Formula, Symmetry, Case, expt., Theory, Remark, Result
Mn2TiO6, "P-31m, no. 162", temperature: 300, -, Boltzmann equation in r2SCAN+U, without scattering by spins, "average lattice thermal conductivity at 300 K from the Boltzmann transport equation with r2SCAN+U 16.02 W/m·K; lowest directional κL at 300 K (r2SCAN+U, phonon BTE) 14.35 W/m·K; lattice thermal conductivity anisotropy κ_max/κ_min at 300 K (r2SCAN+U, BTE) 1.17"
BaCo2MnO6, "R-3, no. 148", temperature: 300, -, Boltzmann equation in r2SCAN+U, without scattering by spins, "average lattice thermal conductivity at 300 K from the Boltzmann transport equation with r2SCAN+U 28.77 W/m·K; smallest eigenvalue of the κ_lat tensor (r2SCAN+U, T = 300 K) 6.99 W/m·K; κL,max/κL,min (r2SCAN+U, 300 K) 5.7"
Ag7Co7Au6Rh6O26, "R-3, no. 148", "temperature: 300, grain: 50", -, Boltzmann equation in r2SCAN+U, -, "average lattice thermal conductivity at 300 K from the Boltzmann transport equation with r2SCAN+U 20.05 W/m·K; lowest directional κL at 300 K (r2SCAN+U, phonon BTE) 16.85 W/m·K; lattice thermal conductivity anisotropy κ_max/κ_min at 300 K (r2SCAN+U, BTE) 1.28; mean relative phonon linewidth at 300 K (BTE, r2SCAN+U) 0.47 %; r2SCAN+U direction-averaged lattice thermal conductivity κL for 50 nm grains at 300 K 8.8 W/m·K"
RbCrV3O8, "Cm, no. 8", temperature: 300, -, Boltzmann equation in r2SCAN+U, without scattering by spins, "average lattice thermal conductivity at 300 K from the Boltzmann transport equation with r2SCAN+U 7.57 W/m·K; smallest eigenvalue of the κ_lat tensor (r2SCAN+U, T = 300 K) 4.29 W/m·K; κL,max/κL,min (r2SCAN+U, 300 K) 3.2"
Mg3VO4, "Cmmm, no. 65", "temperature: 300, grain: 20", -, Boltzmann equation in r2SCAN+U, without scattering by spins, "average lattice thermal conductivity at 300 K from the Boltzmann transport equation with r2SCAN+U 31.09 W/m·K; lowest directional κL at 300 K (r2SCAN+U, phonon BTE) 27.68 W/m·K; lattice thermal conductivity anisotropy κ_max/κ_min at 300 K (r2SCAN+U, BTE) 1.26; r2SCAN+U direction-averaged lattice thermal conductivity κL for 20 nm grains at 300 K 10.8 W/m·K"
SrCu2O2, "I41/amd, no. 141", temperature: 300, -, Boltzmann equation in r2SCAN+U, -, "average lattice thermal conductivity at 300 K from the Boltzmann transport equation with r2SCAN+U 2.84 W/m·K; lowest directional κL at 300 K (r2SCAN+U, phonon BTE) 2.75 W/m·K; lattice thermal conductivity anisotropy κ_max/κ_min at 300 K (r2SCAN+U, BTE) 1.10; mean fractional phonon linewidth ⟨Γ/ω⟩ at T = 300 K from r²SCAN+U 4.7 %; relative coherence contribution to the lattice thermal conductivity at 300 K (r2SCAN+U) 11 %"
ZnNiO2, "P4/mmm, no. 123", "temperature: 300, grain: 20", -, Boltzmann equation in r2SCAN+U, without scattering by spins, "average lattice thermal conductivity at 300 K from the Boltzmann transport equation with r2SCAN+U 19.92 W/m·K; lowest directional κL at 300 K (r2SCAN+U, phonon BTE) 18.72 W/m·K; lattice thermal conductivity anisotropy κ_max/κ_min at 300 K (r2SCAN+U, BTE) 1.10; r2SCAN+U direction-averaged lattice thermal conductivity κL for 20 nm grains at 300 K 5.9 W/m·K"
NiMn(CO3)2, "R-3, no. 148", temperature: 300, -, Boltzmann equation in r2SCAN+U, without scattering by spins, "average lattice thermal conductivity at 300 K from the Boltzmann transport equation with r2SCAN+U 8.75 W/m·K; smallest eigenvalue of the κ_lat tensor (r2SCAN+U, T = 300 K) 8.00 W/m·K; lattice thermal conductivity anisotropy κ_max/κ_min at 300 K (r2SCAN+U, BTE) 1.15"
FeO, "I-4m2, no. 119", temperature: 300, "FeO (Fm-3m): thermal conductivity = 2.3 W/(m K) (polycrystal, 298 K, laser flash)", Boltzmann equation in r2SCAN+U, without scattering by spins, "average lattice thermal conductivity at 300 K from the Boltzmann transport equation with r2SCAN+U 8.03 W/m·K; lowest directional κL at 300 K (r2SCAN+U, phonon BTE) 7.66 W/m·K; lattice thermal conductivity anisotropy κ_max/κ_min at 300 K (r2SCAN+U, BTE) 1.07"
CsCuO, "Pnma, no. 62", temperature: 300, -, Boltzmann equation in r2SCAN+U, -, "average lattice thermal conductivity at 300 K from the Boltzmann transport equation with r2SCAN+U 1.34 W/m·K; lowest directional κL at 300 K (r2SCAN+U, phonon BTE) 0.90 W/m·K; lattice thermal conductivity anisotropy κ_max/κ_min at 300 K (r2SCAN+U, BTE) 2.47; mean relative phonon linewidth at 300 K (BTE, r2SCAN+U) 4.93 %; coherence fraction κC/κL at 300 K (r2SCAN+U, BTE) 10.51 %"
PtTiO4, "Cmmm, no. 65", temperature: 300, -, Boltzmann equation in r2SCAN+U, -, "average lattice thermal conductivity at 300 K from the Boltzmann transport equation with r2SCAN+U 29.85 W/m·K; lowest directional κL at 300 K (r2SCAN+U, phonon BTE) 19.07 W/m·K; lattice thermal conductivity anisotropy κ_max/κ_min at 300 K (r2SCAN+U, BTE) 2.62; mean relative phonon linewidth at 300 K (BTE, r2SCAN+U) 1.77 %; coherence fraction κC/κL at 300 K (r2SCAN+U, BTE) 1.25 %"
BaCu2O4, "Fmmm, no. 69", temperature: 300, -, Boltzmann equation in r2SCAN+U, -, "average lattice thermal conductivity at 300 K from the Boltzmann transport equation with r2SCAN+U 9.64 W/m·K; smallest eigenvalue of the κ_lat tensor (r2SCAN+U, T = 300 K) 2.78 W/m·K; κL,max/κL,min (r2SCAN+U, 300 K) 7.9; mean fractional phonon linewidth ⟨Γ/ω⟩ at T = 300 K from r²SCAN+U 1.8 %; coherence fraction κC/κL at 300 K (r2SCAN+U, BTE) 5.19 %"
AgCu3O2, Cmce, temperature: 300, -, Boltzmann equation in r2SCAN+U, -, "average lattice thermal conductivity at 300 K from the Boltzmann transport equation with r2SCAN+U 1.45 W/m·K; lowest directional κL at 300 K (r2SCAN+U, phonon BTE) 1.28 W/m·K; lattice thermal conductivity anisotropy κ_max/κ_min at 300 K (r2SCAN+U, BTE) 1.40; mean relative phonon linewidth at 300 K (BTE, r2SCAN+U) 5.46 %; coherence fraction κC/κL at 300 K (r2SCAN+U, BTE) 16.70 %"
Rb2Ni2Cr3O12, "P213, no. 198", temperature: 300, -, Boltzmann equation in r2SCAN+U, without scattering by spins, "average lattice thermal conductivity at 300 K from the Boltzmann transport equation with r2SCAN+U 0.90 W/m·K; lowest directional κL at 300 K (r2SCAN+U, phonon BTE) 0.90 W/m·K; lattice thermal conductivity anisotropy κ_max/κ_min at 300 K (r2SCAN+U, BTE) 1.00"
ZnMnIn4O8, "F-43m, no. 216", "temperature: 300, grain: 50", -, Boltzmann equation in r2SCAN+U, without scattering by spins, "average lattice thermal conductivity at 300 K from the Boltzmann transport equation with r2SCAN+U 15.23 W/m·K; lowest directional κL at 300 K (r2SCAN+U, phonon BTE) 15.23 W/m·K; lattice thermal conductivity anisotropy κ_max/κ_min at 300 K (r2SCAN+U, BTE) 1.00; r2SCAN+U direction-averaged lattice thermal conductivity κL for 50 nm grains at 300 K 5.4 W/m·K"
NaCuO2, "C2/m, no. 12", temperature: 300, -, Boltzmann equation in r2SCAN+U, -, "average lattice thermal conductivity at 300 K from the Boltzmann transport equation with r2SCAN+U 19.05 W/m·K; smallest eigenvalue of the κ_lat tensor (r2SCAN+U, T = 300 K) 5.66 W/m·K; κL,max/κL,min (r2SCAN+U, 300 K) 7.3; mean fractional phonon linewidth ⟨Γ/ω⟩ at T = 300 K from r²SCAN+U 1.8 %; coherence fraction κC/κL at 300 K (r2SCAN+U, BTE) 1.17 %"
Na3AgCu4O8, "C2/m, no. 12", temperature: 300, -, Boltzmann equation in r2SCAN+U, -, "average lattice thermal conductivity at 300 K from the Boltzmann transport equation with r2SCAN+U 10.28 W/m·K; smallest eigenvalue of the κ_lat tensor (r2SCAN+U, T = 300 K) 2.39 W/m·K; κL,max/κL,min (r2SCAN+U, 300 K) 10.8; mean fractional phonon linewidth ⟨Γ/ω⟩ at T = 300 K from r²SCAN+U 2.1 %; coherence fraction κC/κL at 300 K (r2SCAN+U, BTE) 5.00 %"
NiPt2O6, "C2/c, no. 15", "temperature: 300, grain: 50", -, Boltzmann equation in r2SCAN+U, -, "average lattice thermal conductivity at 300 K from the Boltzmann transport equation with r2SCAN+U 36.58 W/m·K; lowest directional κL at 300 K (r2SCAN+U, phonon BTE) 31.38 W/m·K; lattice thermal conductivity anisotropy κ_max/κ_min at 300 K (r2SCAN+U, BTE) 1.30; mean relative phonon linewidth at 300 K (BTE, r2SCAN+U) 0.20 %; coherence fraction κC/κL at 300 K (r2SCAN+U, BTE) 1.00 %; r2SCAN+U direction-averaged lattice thermal conductivity κL for 50 nm grains at 300 K 7.8 W/m·K"
Cu3In2GaO6, "P63/mcm, no. 193", "temperature: 300, grain: 50", -, Boltzmann equation in r2SCAN+U, -, "average lattice thermal conductivity at 300 K from the Boltzmann transport equation with r2SCAN+U 16.87 W/m·K; lowest directional κL at 300 K (r2SCAN+U, phonon BTE) 16.27 W/m·K; lattice thermal conductivity anisotropy κ_max/κ_min at 300 K (r2SCAN+U, BTE) 1.05; mean relative phonon linewidth at 300 K (BTE, r2SCAN+U) 1.39 %; coherence fraction κC/κL at 300 K (r2SCAN+U, BTE) 2.38 %; r2SCAN+U direction-averaged lattice thermal conductivity κL for 50 nm grains at 300 K 6.4 W/m·K"
CuBe3AlO5, "R3m, no. 160", "temperature: 300, grain: 20", -, Boltzmann equation in r2SCAN+U, -, "average lattice thermal conductivity at 300 K from the Boltzmann transport equation with r2SCAN+U 87.55 W/m·K; lowest directional κL at 300 K (r2SCAN+U, phonon BTE) 34.07 W/m·K; lattice thermal conductivity anisotropy κ_max/κ_min at 300 K (r2SCAN+U, BTE) 3.35; mean relative phonon linewidth at 300 K (BTE, r2SCAN+U) 0.56 %; coherence fraction κC/κL at 300 K (r2SCAN+U, BTE) 0.21 %; r2SCAN+U direction-averaged lattice thermal conductivity κL for 20 nm grains at 300 K 23.0 W/m·K"
Hg2Ni3O8, "C2/m, no. 12", temperature: 300, -, Boltzmann equation in r2SCAN+U, -, "average lattice thermal conductivity at 300 K from the Boltzmann transport equation with r2SCAN+U 6.54 W/m·K; lowest directional κL at 300 K (r2SCAN+U, phonon BTE) 4.71 W/m·K; lattice thermal conductivity anisotropy κ_max/κ_min at 300 K (r2SCAN+U, BTE) 1.89; mean relative phonon linewidth at 300 K (BTE, r2SCAN+U) 1.18 %; coherence fraction κC/κL at 300 K (r2SCAN+U, BTE) 3.93 %"
Mg3NiO4, "Pm-3m, no. 221", "temperature: 300, grain: 20", -, Boltzmann equation in r2SCAN+U, without scattering by spins, "average lattice thermal conductivity at 300 K from the Boltzmann transport equation with r2SCAN+U 39.09 W/m·K; lowest directional κL at 300 K (r2SCAN+U, phonon BTE) 39.09 W/m·K; lattice thermal conductivity anisotropy κ_max/κ_min at 300 K (r2SCAN+U, BTE) 1.00; r2SCAN+U direction-averaged lattice thermal conductivity κL for 20 nm grains at 300 K 10.1 W/m·K"
LiCuO2, "C2/m, no. 12", temperature: 300, -, Boltzmann equation in r2SCAN+U, -, "average lattice thermal conductivity at 300 K from the Boltzmann transport equation with r2SCAN+U 15.52 W/m·K; smallest eigenvalue of the κ_lat tensor (r2SCAN+U, T = 300 K) 5.68 W/m·K; κL,max/κL,min (r2SCAN+U, 300 K) 5.8; mean fractional phonon linewidth ⟨Γ/ω⟩ at T = 300 K from r²SCAN+U 3.6 %; coherence fraction κC/κL at 300 K (r2SCAN+U, BTE) 2.04 %"
V2O5, "C2/m, no. 12", temperature: 300, V2O5 (Pmmn): thermal conductivity = 4.4 W/(m K) (298 K), Boltzmann equation in r2SCAN+U, -, "average lattice thermal conductivity at 300 K from the Boltzmann transport equation with r2SCAN+U 1.78 W/m·K; smallest eigenvalue of the κ_lat tensor (r2SCAN+U, T = 300 K) 0.88 W/m·K; κL,max/κL,min (r2SCAN+U, 300 K) 3.4; mean fractional phonon linewidth ⟨Γ/ω⟩ at T = 300 K from r²SCAN+U 7.0 %; coherence fraction κC/κL at 300 K (r2SCAN+U, BTE) 37.44 %"